DFT results

| formula | space group | system | method | remark | result | measured |
|---|---|---|---|---|---|---|
| Sb₂GeO₅ | Cmc2₁, No. 36 | - | DFT-PBEsol | - | a-axis length 16.07 Å; unit-cell edge length b 5.224 Å; unit cell dimension c 5.365 Å; density 5.844 g/cm³; nearest-neighbor distance averaged over all atoms 1.892 Å; minimum distance from O to its nearest neighbors 1.767 Å | - |
| M'-type YTaO₄ | - | under biaxial strain of -0.75% in the (001) plane | hybrid DFT (HSE06) | - | computed direct band gap 6.020 eV | unstrained YTaO4 (C2/c): band gap = 5.0 eV (transmittance) |
| BaSrTi₂O₆ | P4/mmm, No. 123 | - | GLLB-SC | doubtful | mh* (harmonic average over directions) 1.136 m₀ | - |
| Y2GaInN4 | I-4m2 | on the lattice of Y2ScInN4 | DFT-PBE | - | mh* (harmonic average over directions) 0.407 m₀ | - |
| CdZn₁₁ | Pmm2, No. 25 | - | DFT-PBE | - | distance from cadmium to the furthest atom in its first coordination sphere 2.981 Å | - |
| CoSbS | P2₁3, No. 198 | under biaxial strain of -2.4% in the (001) plane | DFT (r2SCAN) | - | mean atomic volume 15.9 Å^3/atom | unstrained CoSbS (Pmn21): volume = 17.15 Å³/atom (diffraction) |
| WC-type NbN | - | under biaxial strain of -1.5% in the (0001) plane | RPBE | - | computed energy band gap 0.00 eV | unstrained NbN (Fm-3m): band gap = 0 eV (a metal, no gap) |
| CaCO₃ | R3m, No. 160 | - | DFT-PBE | - | frequency of the lowest Γ-point optical mode (negative values denote imaginary frequencies) -129.6 cm⁻¹ | - |
| Mg4SnGeSi2O12 | P1 | +2% biaxial strain in the (100) plane | DFT (LDA) | - | me* 0.47 m₀ | - |
| Mg6ZnO7 | R-3m | -1.6% uniaxial strain along [0001] | DFT-PBE | - | mean atomic volume 9.6 Å^3/atom | - |
| trirutile ZnTa₂O₆ | - | - | PET-OMat-S (machine-learned potential) | - | mean atomic volume 11.9 Å^3/atom | ZnTa2O6 (Pbcn): volume = 11.32 Å³/atom (diffraction) |
| AuCuSb | P4/nmm, No. 129 | - | DFT-PBEsol | - | mean atomic volume 18.5 Å^3/atom | - |
| In₂AsSb | P4̄m2, No. 115 | - | PET-OMat-S (machine-learned potential) | - | mean atomic volume 33.0 Å^3/atom | - |
| Al₈Te₂Se₃S₃ | P3m1, No. 156 | - | MACE-MPA-0+D3(BJ) (machine-learned potential) | - | compression modulus 26 GPa | - |
| Cs2PbSnBr6 | P4/mmm | -1.2% biaxial strain in the (110) plane | DFT-PBE | - | lattice strain Δd/d0 of the (110) planes 1.118 % | - |
| ScGa₃O₆ | Cm, No. 8 | - | PW91 | - | mean atomic volume 11.6 Å^3/atom | - |
| CrGe₂S₃ | Immm, No. 71 | uniaxial strain ∥ [001]: +2.4%, transverse dimensions constant | SevenNet-l3i5 (machine-learned potential) | doubtful: it relaxed to a cell whose proportions differ from the given one's by over 8% | ΔE vs. the undeformed cell 2.167 meV/atom; applied uniaxial stress (σ > 0 for tension) 1.507 GPa | - |
| B4N3P | Cm | +1.5% biaxial strain in the (001) plane | DFT-PBE | - | computed direct band gap 2.269 eV | - |
| cinnabar HgTe | P3121 | at 2 GPa | PW91 | - | frequency of the lowest Γ-point optical mode (negative values denote imaginary frequencies) 30.26 cm⁻¹ | - |
| KLaSiS₄ | P2₁/m, No. 11 | (001) plane strained biaxially by +2.4%, remaining dimensions unchanged | HSE06@PBE | - | computed energy band gap 3.95 eV | - |
| Y₂Sc₃AlN₆ | Cm, No. 8 | - | DFT (r2SCAN) | - | mh* (harmonic average over directions) 0.517 m₀ | - |
| Al₂Cu | P4/mmm, No. 123 | - | PBE+D3(BJ) | doubtful: it includes the strain energy of another functional's geometry | total-energy difference E − E_I4/mcm 169.1 meV/atom | - |
| GeSiN₂O | Cm, No. 8 | -3% [010] uniaxial strain | DFT-PBE | - | a-axis length 5.741 Å; unit-cell edge length b 8.924 Å; unit cell dimension c 5.065 Å; density 3.705 g/cm³; nearest-neighbor distance averaged over all atoms 1.723 Å; minimum distance from Ge to its nearest neighbors 1.783 Å | - |
| Cd2Ge2N3I3 | R3 | - | DFT-PBEsol | - | ΔEf 0.11 eV per atom | - |
| NiSi | Pmmn | +1.5% uniaxial strain along [010], other dimensions held | WC | - | computed energy band gap 0.00 eV | unstrained NiSi (Pnma): band gap = 0 eV (metallic, no gap) |
| InNaO | P4/mmm, No. 123 | under biaxial strain of +1% in the (001) plane | DFT-PBEsol | - | lattice strain Δd/d0 of the (001) planes -0.192 % | - |
| Co₃NiSi₄ | R3, No. 146 | under biaxial strain of +2% in the (112̄0) plane | PET-OMAD-S (machine-learned potential) | - | mean atomic volume 10.9 Å^3/atom | - |
| WV₂CrN₄ | P3̄m1, No. 164 | - | SevenNet-0 (machine-learned potential) | without LO-TO splitting | highest optical phonon frequency at Γ 658 cm⁻¹ | - |
| BaSrSb₄O₁₂ | P2/m, No. 10 | +2.25% [100] uniaxial strain | DFT-PBEsol | - | distance from antimony to the furthest atom in its first coordination sphere 2.036 Å; average strain perpendicular to the loading direction -0.800 % | - |
| GaAlSb2 | R3m | - | CHGNet 0.3.0+D3(BJ) (machine-learned potential) | - | mean atomic volume 28.5 Å^3/atom | - |
| LiBiSe₂ | P4mm, No. 99 | - | DFT-PBEsol | - | ΔEf -0.66 eV per atom | - |
| SrBi₂O₆ | P3̄1m, No. 162 | -3% [0001] uniaxial strain | HSE06@PBE | - | computed energy band gap 2.63 eV | unstrained SrBi2O6 (P-31m): optical gap = 2.0 eV (diffuse reflectance) |